Computed values

| Compound | Space group | Case | experimental value | Theory | Remark | Result |
|---|---|---|---|---|---|---|
| rhombohedral Co₃CuTa₂ | R3̄m | - | - | HSE06 | without LO-TO splitting | highest Γ-point phonon frequency 418 cm⁻¹ |
| HfZrTaS6 | Cm | - | - | HSE06+D3(BJ) | - | mean atomic volume 20.0 Å³ per atom |
| Li3PO4 | I-42m | - | - | SevenNet-0 (machine-learned potential) | - | C44 53.23 GPa; polycrystalline Poisson's ratio ν (Hill average) 0.264; polycrystalline longitudinal sound velocity 7.049 km/s; polycrystalline shear wave velocity 3.995 km/s; θD from the mean sound velocity 612.6 K |
| hexagonal CCrTiZr | P6̄m2 | - | - | SevenNet-l3i5 (machine-learned potential) | doubtful: it relaxed to a cell whose proportions differ from the given one's by over 8% | mean atomic volume 14.3 Å³ per atom |
| tetragonal CoNiRu₄Ta₂ | P4/mmm | -3% uniaxial deformation along [001], cell otherwise fixed | - | r²SCAN+rVV10 | - | N(E) within ~0.2 eV of EF 0.939 states/eV per atom |
| orthorhombic ordered PdGe₀.₅Si₀.₅ | Pmc2₁ | - | - | MACE-MPA-0 (machine-learned potential) | without LO-TO splitting | highest Γ-point phonon frequency 298 cm⁻¹ |
| tetragonal O₃SnSr | - | +1.5% biaxial strain parallel to (001) | - | HSE06 | doubtful | hole effective mass mh* harmonically averaged over directions 1.645 mₑ |
| rhombohedral C₄HfSiTa₂ | R3m | - | - | SevenNet-l3i5 (machine-learned potential) | - | bulk modulus B 255 GPa |
| rhombohedral AgCo₃In₂Ni₂ | R3m | - | - | SevenNet-0 (machine-learned potential) | - | ΔHf 0.21 eV atom⁻¹ |
| tetragonal Ag₄Ca₂In₃Mg | P4̄m2 | - | - | PET-MAD-S 1.6 (machine-learned potential) | without LO-TO splitting | highest Γ-point phonon frequency 229 cm⁻¹ |
| orthorhombic ordered Sn₀.₄Ge₀.₆Se | Immm | - | - | MS-B86bl | - | mean atomic volume 24.3 Å³ per atom |
| tetragonal Ag₄EuSn₄Sr | P4mm | - | - | SevenNet-l3i5 (machine-learned potential) | without LO-TO splitting | highest Γ-point phonon frequency 161 cm⁻¹ |
| Ni | Fm-3m | +0.75% uniaxial strain along [111] | unstrained Ni (Fm-3m): ordered moment = 0.62 μB (for Ni, neutron scattering) | OFR2 | - | N(E) within ~0.2 eV of EF 1.482 states/eV per atom; Fermi-surface average of vF 3.030 10⁵ m/s; degree of spin polarisation around EF -78.31 %; maximum atom-resolved spin moment 0.679 Bohr magnetons; strain energy per atom 0.671 meV atom⁻¹; uniaxial stress (+ tensile, − compressive) 2.654 GPa |
| hexagonal BCo₆Pb₂ | P6̄2m | - | - | PBEsol+SOC | - | magnetization M 0.74 μB/atom |
| tetragonal PSbSe | P4/nmm | - | - | rVV10 | - | mean atomic volume 23.9 Å³ per atom |
| Ti4Ru3Cu | Fmmm | - | - | PBEsol | - | ΔHf -0.56 eV atom⁻¹ |
| TiMoSe2Te2 | P3m1 | +1.6% biaxial strain in the (0001) plane | - | rev-vdW-DF2 | - | mean atomic volume 24.1 Å³ per atom |
| orthorhombic ordered Cs₀.₅K₀.₂₅Rb₀.₂₅Mg₀.₅Cd₀.₅Sb | Fmm2 | +2.4% uniaxial deformation along [100], cell otherwise fixed | - | r2SCAN | - | CBM effective mass 0.18 mₑ |
| Pt4Rh2NiAl7 | C2/m | - | - | HSE06 | - | mean atomic volume 13.7 Å³ per atom |
| hexagonal Al₃IrTa₂ | P6₃/mmc | - | - | MACE-MPA-0 (machine-learned potential) | - | C44 94.45 GPa; polycrystalline Poisson's ratio ν (Hill average) 0.299; polycrystalline longitudinal sound velocity 5.261 km/s; polycrystalline shear wave velocity 2.819 km/s; θD from the mean sound velocity 375.1 K |
| hexagonal CuNb₆P₂ | P6̄2m | - | - | TM | - | ΔHf -0.49 eV atom⁻¹ |
| Ta4IrCu3Al4 | Amm2 | at 10 GPa | - | MACE-MPA-0 (machine-learned potential) | - | mean atomic volume 14.2 Å³ per atom |
| Sc2FeAl4Sn2 | I4/mmm | - | - | vdW-DF-cx | - | mean atomic volume 18.7 Å³ per atom |
| trigonal Al₂O₉Sr₃Ti | P3̄m1 | +1% [0001] uniaxial strain | - | PBEsol | - | N(E) within ~0.4 eV of EF 0.557 states/eV per atom; strain energy per atom 0.782 meV atom⁻¹; uniaxial stress (+ tensile, − compressive) 2.488 GPa |
| trigonal HfNbS₃Te | P3m1 | -0.75% [11̄00] uniaxial strain | - | r²SCAN+rVV10 | doubtful | N(E) within ~0.2 eV of EF 0.503 states/eV per atom |
| rhombohedral ordered InAs₀.₇₅Sb₀.₂₅ | R3m | - | - | PBEsol | - | ΔHf -0.15 eV atom⁻¹ |
| cubic CoMnSnTi | F4̄3m | - | - | BEEF-vdW | - | ΔHf -0.24 eV atom⁻¹ |
| tetragonal GaIn₂PtZr₄ | I4mm | - | - | GAM | - | N(E) within ~0.4 eV of EF 0.766 states/eV per atom |
| monoclinic ReSe₄V | Cm | at a pressure of 4 GPa | - | PBEsol+DMFT | - | largest lasting magnetic moment of any d shell in the paramagnetic regime 0.120 Bohr magnetons; largest unscreened (instantaneous) d-shell local moment 1.779 Bohr magnetons; quasiparticle mass enhancement 1/Z 1.083 |
| tetragonal CdCoRhTi | I4̄m2 | constrained to the TiRhCoIn lattice | - | PBEsol+DMFT | - | largest lasting magnetic moment of any d shell in the paramagnetic regime 0.178 Bohr magnetons; largest unscreened (instantaneous) d-shell local moment 1.597 Bohr magnetons; quasiparticle mass enhancement 1/Z 1.356 |
| monoclinic Hf₂NbTe₆ | C2/m | - | - | rVV10 | - | bulk modulus B 29 GPa |
| rhombohedral Co₇Pt₂Y₃ | R3̄m | - | - | rev-vdW-DF2 | - | calculated band gap 0.00 eV |